Computed values

Crystal  Space group  System  Method  Remark  Result  expt.
PdSe2  Pa-3  (110) surface, 6.7 Å film  DFT-PBEsol  -  mean density of states in a window of roughly ±0.2 eV centred on EF 0.580 states/eV per atom  -
NbSiC2  P63mc  Ga substituting for Si, 1 in 8  DFT-PBEsol  -  mean density of states in a window of roughly ±0.4 eV centred on EF 0.368 states/eV per atom  -
CdBiS2Br  C2/m  -  DFT-PBEsol  -  theoretical band gap Eg 1.7 eV  -
SrAgCuSi  R3m  (112̄0) face, 8.4 Å thick layer  DFT-PBEsol  -  mean density of states in a window of roughly ±0.2 eV centred on EF 0.315 states/eV per atom  -
TaMoS₂Se₂  P6̄m2  neutral antisite selenium on the molybdenum sublattice, 24-atom simulation cell, with respect to the elemental phases  PET-OMAD-S (machine-learned potential)  doubtful: it includes the strain energy of another functional's geometry  ΔEf 4.6 eV  -
WSSe  Cm  -  r2SCAN+D3(BJ)  -  enthalpy of formation -0.8 eV atom⁻¹  -
GeSi₂  P3m1  (112̄0) face, H-terminated 5.8 Å slab  DFT-PBEsol  -  γ (relative to bulk and molecular H₂) 0.221 J/m2  -
LiScTe2  R3m  -  DFT-PBEsol  -  cell length a 4.582 Å; length of lattice vector c 21.37 Å; density 3.937 g cm⁻³; avg. NN distance rNN 2.705 Å; shortest nearest-neighbor distance 2.639 Å  -
Al₄SnO₈  C2/m  lead dopant on an aluminum site (6-fold site), dopant: Pb, 8.33%  DFT (r2SCAN)  -  net spin magnetization integrated over the cell 1 Bohr magnetons; highest spin moment of any atom 0.147 Bohr magnetons  -
RbF  -  (001) film, about 11 Å thick  hybrid DFT (HSE06)  -  theoretical direct gap Eg,dir 6.472 eV  -
WSnTe₄  Imma  -  PET-OMAD-S (machine-learned potential)  -  enthalpy of formation 0.0 eV atom⁻¹  -
Pt₂GeSi  P2₁/c  (0 0 1) face, 7.3 Å thick layer  DFT-PBEsol  -  WF 4.9 eV  -
Mn3Ir  P63/mmc  neutral Ir-on-Mn antisite, 24-atom cell  DFT-PBE  doubtful: the run may have ended in a false, metastable or unconverged electronic or spin state  mean density of states in a window of roughly ±0.4 eV centred on EF 1.004 states/eV per atom; net spin magnetization integrated over the cell 0.018 Bohr magnetons; highest spin moment of any atom 0.104 Bohr magnetons  -
Sn₂SiGe₃  P3m1  -  DFT-PBEsol  -  cell length a 4.188 Å; length of lattice vector c 10.29 Å; density 5.136 g cm⁻³; avg. NN distance rNN 2.519 Å; smallest separation between two non-hydrogen atoms 2.401 Å  -
SnGeS₂  Pmc2₁  free-standing 2D crystal, 1L nanosheet  rev-vdW-DF2  -  energy of cleavage 0.5 J/m2  -
SnGeSi4N8  Pm  -  HSE06@PBE  -  theoretical max. energy gap near EF 4.079 eV; theoretical E_LUMO − E_HOMO 4.079 eV  -
Sn₂PtS₃Se₃  Cm  free-standing 2D crystal, 2 monolayers  rVV10  -  electron effective mass 1.14 m_0  -
Hf₂P₂S  P3̄m1  neutral sulfur monovacancy, 30-atom simulation cell, with respect to the elemental phases  DFT-PBEsol  doubtful: it includes the strain energy of another functional's geometry  ΔEf 3.3 eV  -
rhombohedral MoS₂  -  free-standing 2D crystal, 4 monolayers  PBE+D3(BJ)  -  theoretical direct gap Eg,dir 1.547 eV  -
GaAlN2  P3m1  Sn substituting for Ga (site 2 of 2), 1 in 8  RPBE  -  theoretical max. energy gap near EF 2.332 eV; theoretical E_LUMO − E_HOMO 0.000 eV  -
rock-salt HfN  Fm-3m  (001) surface, 9.0 Å film  DFT (LDA)  -  WF 2.6 eV  HfN (Fm-3m): work function = 3.7 eV
half-Heusler ScNiSb  F4̄3m  -  PBE0  -  theoretical band gap Eg 1.0 eV  band gap = 0.38 eV (Arrhenius fit of resistivity)
PtPdSi₂  Pmc2₁  (0 1 0) face, 12.1 Å thick layer  DFT-PBEsol  doubtful: it includes the strain energy of another functional's geometry  surface energy σ 2.2 J/m2  -
Hf₂TiSe₆  R3̄  free-standing 2D crystal, 1L nanosheet  DFT-PBE  -  ionisation energy 5.3 eV  -